Simulation summary

As measured, AgTaO3 (R3c) has a volume of 12.10 Å³/atom (diffraction). When AgTaO₃ (silver tantalum oxide) (space group R3̄c) is calculated with DFT-PBEsol, the volume is 12.0 Å³/atom.
We ran DFT-PBE on the Ho-Co-Ga compound Ho₃Co₃Ga (space group Cmcm) and found that its unit-cell parameter a is 4.053 Å, its unit-cell edge length b is 9.959 Å and its c-axis length is 12.81 Å.